DFT results

Q: What does DFT (PBEsol) give for MnFePtNi (space group Pmmm) (-2.4% biaxial strain in the (001) plane, other dimensions held)?
A: The magnetic moment is 0.0 μ_B/atom.

Task: estimate the AM05 result for Ni₂MnIn (space group Fm-3m, #225).
Answer: magnetic moment 1.0 μ_B/atom
In the lab, Ni2MnIn (Fm-3m) shows a net moment of 1.1 μB/atom.